Simulation summary

According to r2SCAN+rVV10, CuMgInTe3 (Cm) has a calculated band gap of 0.86 eV.
According to r2SCAN, Cu2BaGeS4 (P3_121) has a ΔE_f of -0.97 eV/atom.
According to r2SCAN, Ti2Nb3 (I4/mmm) has a r.m.s. velocity on the Fermi surface of 3.08 10⁵ m/s, an ω_p,a of 4.92 eV, an intraband plasma frequency for b-axis polarisation of 4.92 eV and an unscreened plasma frequency along c of 3.29 eV.
According to r2SCAN, TmCo2Ge2 (I4/mmm) has a volume per atom of 15.3 Å3/atom.
At the r2SCAN level, AlIr4Sc3 (Pmmm) shows a ΔE_f of -1.08 eV/atom.
According to r2SCANh, Li3Zn2SbO6 (C2/m) has a volume per atom of 9.5 Å3/atom.
According to r2SCAN+rVV10, Bi5Pd3Sr2 (Ibam) has a ΔE_f of -0.53 eV/atom.
According to r2SCAN+rVV10, In2SiS3 (P-1) has a density of 3.91 g/cm^3, an energy above the convex hull of competing phases of 90 meV atom⁻¹ and a cohesive energy E_c of 3.79 eV/atom.
At the r2SCAN+rVV10 level, GeSe2 (R-3m) shows a net spin moment of 0.00 μB per atom.
According to r2SCAN+rVV10, Sb2Te3 (Pnma) has a bulk elastic modulus of 24 GPa. Experimentally, Sb2Te3 (R-3m) has a bulk modulus of 40 GPa (equation of state with B' = 4.0).
According to r2SCAN+rVV10, Al2ZnGeN4 (I-42m) has a ΔE_f of -1.03 eV/atom.
At the r2SCAN+U level, Mg2V3O8 (P63mc) shows a G of 69 GPa and a Young's modulus E of 181 GPa.